First-principles data

We ran MACE-MPA-0+D3(BJ) (machine-learned potential) on a 2D sheet of ordered In0.5Ga0.5S (remark: without LO-TO splitting) and found that its highest-frequency Γ mode without LO–TO splitting is 310 cm-1. When PdCd3 in Pm-3m (on the lattice of PdAu3) is calculated with PBE, the ν (Hill average) is 0.378, the speed of sound (longitudinal, polycrystalline) is 4.331 km s⁻¹, the shear sound speed (polycrystalline) is 1.919 km s⁻¹ and the Debye temperature from elastic constants is 249.6 K. We ran PBEsol on MgZnSSe in P3m1 (+2.4% biaxial strain in the (0001) plane, other dimensions held) (remark: without LO-TO splitting) and found that its highest-frequency Γ mode without LO–TO splitting is 322 cm-1. As measured, GeTe (Fm-3m) has a = 6.02 Å (cubic) and a density of 6.19 g/cm³ (β, cubic). We ran r²SCAN on cubic GeTe in Fm-3m and found that its unit cell dimension a is 5.970 angstrom, its mass density is 6.249 g cm⁻³ and its average nearest-neighbor distance is 2.985 angstrom. When AlB3N3P in Pmm2, No. 25 (external pressure of 1.5 GPa) is calculated with LDA (remark: doubtful), the m_h* (harmonic average over directions) is 0.465 m_0. When HfO2 in C2/m is calculated with r²SCAN, the minimum first-shell distance around O is 1.908 angstrom and the distance from oxygen to the furthest atom in its first coordination sphere is 2.221 angstrom. We ran LDA on PdPtCo2O4 in C2/m, No. 12 (+1% (010) biaxial strain) (remark: doubtful) and found that its E_strain is 3.058 meV/atom. When ScLuO3 in P-3m1, No. 164 is calculated with PBE, the average volume per atom is 12.0 Å3/atom. Experiment gives unstrained ZnGeP2 (chalcopyrite, I-42d) a static permittivity of 11.48. We ran PBEsol on chalcopyrite-type zinc germanium phosphide (uniaxially strained by +1% along [001]) and found that its ε_s is 13.9. We ran PBE on CrMoN2 in P63/mmc, No. 194 (remark: doubtful) and found that its mean density of states in a window of roughly ±0.2 eV centred on E_F is 0.651 states/eV per atom. We ran PBE+D3(BJ) on Ga2AlPAs2 in Pm, No. 6 (+1% (001) biaxial strain) and found that its m_h* (harmonic average over directions) is 0.158 m_0. When Ti4AlGeC2 in P-6m2 (+2.4% biaxial strain in the (0001) plane) is calculated with PBEsol, the average volume per atom is 13.9 Å3/atom. We ran PBE on a sheet of AgGaSSe (on the lattice of InGaSSe) (remark: doubtful) and found that its workfunction is 4.86 eV. When ScAgTe2 in R3m, No. 160 is calculated with PBE, the enthalpy of formation is -0.80 eV per atom. We ran PET-OMat-S (machine-learned potential) on pyrite-type ruthenium ditelluride (ε_biax = +3% in the (001) plane, all other strains zero) and found that its E_strain is 32.69 meV/atom and its ⟨σ_∥⟩ (tension positive) is 7.187 GPa. We ran PBEsol on LiHNb2O6 in R3, No. 146 (remark: doubtful: the k-points may have missed a band edge, or a crossing of bands) and found that its effective mass of electrons is 1.73 m_0. We ran r²SCAN on Nb3Mo2N5 in C2/m, No. 12 and found that its mean density of states in a window of roughly ±0.2 eV centred on E_F is 0.461 states/eV per atom. We ran r²SCAN on ordered PdGe0.5Si0.5 in Pmn21, No. 31 (remark: doubtful: it includes the strain energy of another functional's geometry) and found that its enthalpy of formation is -0.46 eV per atom. We ran PBEsol on Pb2ZrTiO6 in Pmm2 (-0.75% uniaxial strain along [100]) and found that its E_strain is 0.365 meV/atom and its uniaxial stress σ (positive in tension) is -1.120 GPa. Experimentally, CsVMo2O8 (P-3m1) at ambient pressure has a = 5.662, c = 7.976 Å (diffraction). When CsVMo2O8 in P-3m1, No. 164 (external pressure of 4 GPa) is calculated with PBEsol, the unit cell dimension a is 5.601 angstrom, the lattice parameter c is 7.307 angstrom, the mass density is 4.214 g cm⁻³, the average nearest-neighbor distance is 1.875 angstrom, the minimum first-shell distance around Cs is 2.972 angstrom and the distance from cesium to the furthest atom in its first coordination sphere is 3.241 angstrom. When ordered Sn0.5Si0.5C in P63mc, No. 186 (uniaxially strained by -0.5% along [0001]) is calculated with GW (G0W0 from PBE), the theoretical E_g is 1.74 eV. When ordered Si0.5Ge0.25Sn0.25 in P-4m2, No. 115 is calculated with r²SCAN, the average volume per atom is 24.2 Å3/atom. When ordered Sn0.75Si0.25O2 in P2/m, No. 10 is calculated with HSE06@PBE, the theoretical smallest valence-to-conduction band gap at the same k-point is 3.302 eV. We ran LAK on TaNbCN in Cm, No. 8 (uniaxially strained by -3.6% along [010]) and found that its mean density of states in a window of roughly ±0.4 eV centred on E_F is 0.376 states/eV per atom, its E_strain is 23.34 meV/atom and its uniaxial stress σ (positive in tension) is -19.45 GPa. We ran PBE+D3(BJ) on BaGa2As2 in P21/c, No. 14 (external pressure of 3 GPa) (remark: doubtful: the k-points may have missed a band edge, or a crossing of bands) and found that its theoretical E_g is 1.18 eV. When HfTi2V3N6 in C2/m, No. 12 (+2% [001] uniaxial strain, lateral dimensions fixed) is calculated with r²SCAN, the mean density of states in a window of roughly ±0.4 eV centred on E_F is 0.556 states/eV per atom and the uniaxial stress σ (positive in tension) is 9.239 GPa. We ran PBEsol on Na2AgI3 in P-3m1, No. 164 (+1.6% (0001) biaxial strain) and found that its lowest zone-centre optic mode frequency (negative when imaginary) is 39.97 cm-1. When a sheet of MoSe2 (+0.5% biaxial strain in its plane) is calculated with revPBE, the CBM depth below vacuum is 4.06 eV. When GeSi2O6 in C2 (-2.4% uniaxial strain along [100]) is calculated with PBE+D3(BJ) (remark: doubtful), the m_h* (harmonic average over directions) is 3.491 m_0. When IrCu in R-3m, No. 166 is calculated with PET-OMat-S (machine-learned potential), the VRH shear modulus G is 93.09 GPa, the E_Hill is 245.7 GPa, the elastic stiffness constant C11 is 423.5 GPa, the elastic stiffness constant C12 is 176.8 GPa, the elastic stiffness constant C13 is 134.1 GPa and the elastic stiffness constant C33 is 333.3 GPa. When TiRu3O8 in P2/m, No. 10 is calculated with PBEsol, the mean density of states in a window of roughly ±0.4 eV centred on E_F is 0.600 states/eV per atom. When ordered NbAs0.5P0.5 in Pc, No. 7 (+1.5% (001) biaxial strain) is calculated with PBEsol, the theoretical E_g is 0.00 eV.